Computed values

When ordered In0.25Al0.75P (I4/mmm) is calculated with GFN1-xTB (tight binding), the volume is 18.2 Å³/atom. When alpha-cristobalite SiO2 is calculated with PBEsol+D3, the volume is 12.1 Å³/atom. When it is measured, the volume is 14.35 Å³/atom (diffraction). When As2 Bi1 Lu3 (P-3m1) is calculated with rev-vdW-DF2, the volume is 24.9 Å³/atom. When Ag1 Ti2 Zn1 (I4/mmm) is calculated with HSE06 hybrid DFT, the volume is 16.2 Å³/atom.